formula, space group, system, experiment, method, remark, result
B3PAsSb, "Imm2, #44", at 9 GPa, -, PBEsol, -, lowest zone-center optical phonon frequency (negative if imaginary) 136.8 cm⁻¹; direction-averaged lattice contribution to the thermal conductivity at 300 K 224.6 W/mK; lattice thermal conductivity (κxx + κyy + κzz)/3 at 300 K with one isotope per element 265.7 W/mK
InAl2P2Sb, "I-4m2, #119", -, -, PBEsol, without LO-TO splitting, highest Γ-point phonon frequency 395 cm⁻¹
Hf4PbGe, "I422, #97", -, -, HSE06, -, incompressibility 127 GPa
TaTiB4, "Pmmm, #47", periodic 1/1 multilayer, -, MN12-L, -, density of states within about 0.4 eV of the Fermi energy 0.232 states/eV per atom
Ta2NbV3Mn6, "Cmmm, #65", -, -, MACE-MPA-0 (machine-learned potential), -, "Voigt–Reuss–Hill shear modulus 86.90 GPa; Young's modulus (Voigt–Reuss–Hill average) 232.7 GPa; highest Gamma-point phonon wavenumber of the calculated cell 281.6 cm⁻¹; energy of mixing ΔE_mix (reference states: NbVMn2 and TaVMn2, both in space group P4/mmm) -0.951 meV atom⁻¹; Poisson's ratio (Hill) 0.339; polycrystalline longitudinal elastic wave velocity vl 6.025 km s⁻¹"
CdZnSSe, "P-6m2, #187", -, -, HSE06, -, volume per atom 19.8 A^3/atom
Rb2Na2ThO4, "C2/m, #12", -, -, mBEEF, doubtful: it includes the strain energy of another functional's geometry, enthalpy of formation -2.33 eV per atom
LaZn4In, "Cmmm, #65", -, -, r2SCAN, -, volume per atom 19.4 A^3/atom
Ti5Ga, "Cmmm, #65", [001] axis strained uniaxially by +3%, -, r2SCAN+SOC, -, density of states within about 0.2 eV of the Fermi energy 1.234 states/eV per atom; total energy per atom referenced to zero strain 3.810 meV atom⁻¹; stress along the uniaxial loading direction (positive for tension) 2.360 GPa
Ra3SrO4, "Cmmm, #65", -, -, r2SCAN, -, enthalpy of formation -2.59 eV per atom
CuYTe2, "I-42d, #122", -, -, PET-MAD-S 1.6 (machine-learned potential), -, elastic constant C11 52.32 GPa; elastic constant C12 42.55 GPa; elastic constant C13 43.51 GPa; elastic constant C33 42.60 GPa; elastic constant C44 7.67 GPa
Ga5AlPSb5, "P3m1, #156", cell parameters taken from Ga5AlPAs5, -, PBEsol, -, density of states within about 0.4 eV of the Fermi energy 0.079 states/eV per atom
β-NiMn, -, [111] axis strained uniaxially by +3%, unstrained NiMn (Pm-3m): volume 13.23 Å³/atom (diffraction), LDA, -, volume per atom 11.5 A^3/atom
Ti6RhTe2, P-62m, -, -, mBEEF, -, density of states within about 0.2 eV of the Fermi energy 0.790 states/eV per atom
CdHg3Te4, "I-42m, #121", -, -, optPBE-vdW, -, lowest zone-center optical phonon frequency (negative if imaginary) 12.77 cm⁻¹
W4GaC2As, "P-6m2, #187", -, -, PET-OMAD-S (machine-learned potential), doubtful: the cell is unstable against strain in DFT, incompressibility 214 GPa